Calculated properties

We ran DFT (LDA) on RuAl3 (P42/mnm) (remark: doubtful: the gap is so narrow that the bands may be crossed or inverted) and found that its theoretical lowest direct bandgap is 0.792 eV.

When the (0 0 1) InSeO3F surface (P-1) (19.6 Å thick film) is calculated with DFT-HSE06, the theoretical lowest direct bandgap is 5.156 eV.

We ran DFT-HSE06 on the (0 1 0) BeZnS2 surface (Pmn21) (7.2 Å thick film) and found that its theoretical lowest direct bandgap is 4.152 eV.

When the (0 1 0) K4ThO4 surface (C2/m) (5.6 Å thick film) is calculated with HSEsol+SOC, the theoretical lowest direct bandgap is 1.482 eV.

When the (0 1 0) SrAgBi surface (Pnma) (9.9 Å thick film) is calculated with DFT-HSE06, the theoretical lowest direct bandgap is 0.195 eV.

When the (001) surface of BaAsF (Cmcm) (6.5 Å film) is calculated with DFT-HSE06, the theoretical lowest direct bandgap is 0.627 eV.

When the (11-20) LiMgH3 surface (R-3) (9.9 Å thick film) is calculated with DFT-HSE06, the theoretical lowest direct bandgap is 4.616 eV.

When the (0 1 0) Ge3Se2Te surface (P21/m) (10.1 Å thick film) is calculated with HISS, the theoretical lowest direct bandgap is 1.063 eV.

When the (010) surface of Hg3SeTe2 (Imm2) (6.8 Å film) is calculated with DFT-HSE06, the theoretical lowest direct bandgap is 1.421 eV.

We ran DFT-HSE06 on a film with its surfaces parallel to the (010) planes of Li2TlCl3 (slab thickness of about 8 Å, indexed in the ordered cell, Tl atoms nearest the surface replaced with Cs) and found that its theoretical lowest direct bandgap is 5.309 eV.

We ran DFT-HSE06 on the (1 0 0) Ba4BiI5 surface (Immm) (5.2 Å thick film) and found that its theoretical lowest direct bandgap is 2.018 eV.

When the (1 1 0) cadmium germanium nitride surface (I-42d) (3.5 Å thick film) is calculated with DFT-HSE06, the theoretical lowest direct bandgap is 2.776 eV.

We ran HSE06+D3 on a free-standing 2D crystal of ordered In0.5Ga0.5Te (P3m1) (1 monolayer) and found that its theoretical lowest direct bandgap is 2.145 eV.

When the (0 1 0) cadmium monosulfide surface (Pmmn) (19.1 Å thick film) is calculated with DFT-HSE06, the theoretical lowest direct bandgap is 2.373 eV. Experiment gives bulk CdS (greenockite, P63mc) a band gap of 2.4 eV.

We ran HSE12 on the (110) surface of Cd2ZnSe3 (Cmc21) (4.1 Å film) and found that its theoretical lowest direct bandgap is 3.580 eV. Measurements on bulk Cd2ZnSe3 (alloy, P63mc) find a band gap of 1.99 eV (295 K, photoluminescence).

When the (0 1 0) NaSnF2Br surface (P21/m) (4.0 Å thick film) is calculated with DFT-HSE06, the theoretical lowest direct bandgap is 5.063 eV.

We ran DFT-HSE06 on the (100) surface of Cs2MgSnTe4 (I-42m) (4.5 Å film) and found that its theoretical lowest direct bandgap is 2.417 eV.

We ran DFT-PBEsol on a (010) film of KLi2Sb (about 14 Å thick (on the ordered crystal's own axes), with In for the outermost Li) and found that its theoretical lowest direct bandgap is 1.162 eV.

We ran DFT-PBEsol on the (1 1 0) Cs2SrZn2Se4 surface (C2/m) (12.2 Å thick film) and found that its theoretical lowest direct bandgap is 2.063 eV.

When the (010) surface of K2Ag2GeSe4 (Fddd) (13.7 Å film) is calculated with DFT-HSE06, the theoretical lowest direct bandgap is 2.261 eV.

We ran DFT-r2SCAN on germanium (P42/mnm) and found that its theoretical lowest direct bandgap is 1.217 eV.

When a (110) film of Pb3S2I2 (about 12 Å thick (on the ordered crystal's own axes), with Sn for the outermost Pb) is calculated with DFT-HSE06, the theoretical lowest direct bandgap is 2.574 eV.

When the (0 0 1) titanium(IV) selenide surface (Fd-3m) (10.0 Å thick film) is calculated with DFT-HSE06, the theoretical lowest direct bandgap is 0.627 eV. Experiment gives TiSe2 (P-3c1) a band gap of 0.11 eV (film, 2 layers, 10 K, ARPES).

When TlCNS (Pbcm) is calculated with DFT-PBEsol, the theoretical lowest direct bandgap is 2.039 eV.

We ran DFT-HSE06 on the (001) surface of CaBiO2Cl (P21/m) (14.9 Å film) and found that its theoretical lowest direct bandgap is 4.708 eV.

When the (1 0 1) Mg2GeSe4 surface (I-42m) (15.7 Å thick film) is calculated with DFT-HSE06, the theoretical lowest direct bandgap is 2.967 eV. As measured, bulk Mg2GeSe4 (orthorhombic, Pnma) has a band gap of 2.02 eV (single crystal).

When the (110) surface of Sr2ZnPAs (Cmc21) (8.2 Å film) is calculated with DFT-HSE06, the theoretical lowest direct bandgap is 1.637 eV.

We ran N12-SX on the (1 0 0) Ba2HfS2Se2 surface (I4/mmm) (12.3 Å thick film) and found that its theoretical lowest direct bandgap is 1.805 eV.

We ran HISS on the (100) surface of Ga2AsSb (Pmn21) (6.2 Å film) and found that its theoretical lowest direct bandgap is 0.851 eV. In experiments on bulk GaAs0.5Sb0.5 (alloy, F-43m), the band gap is 0.81 eV.

We ran DFT (LDA) on a free-standing 2D crystal of La2SnI2 (P-3m1) (3L) (remark: doubtful: the gap is so narrow that the bands may be crossed or inverted) and found that its theoretical lowest direct bandgap is 0.233 eV.

We ran N12-SX on the (1 0 0) In3Al2PAs4 surface (Imm2) (8.3 Å thick film) and found that its theoretical lowest direct bandgap is 2.012 eV.

When the (1 0 0) GaMoO4F surface (P4/nmm) (13.6 Å thick film) is calculated with DFT-r2SCAN, the theoretical lowest direct bandgap is 3.535 eV.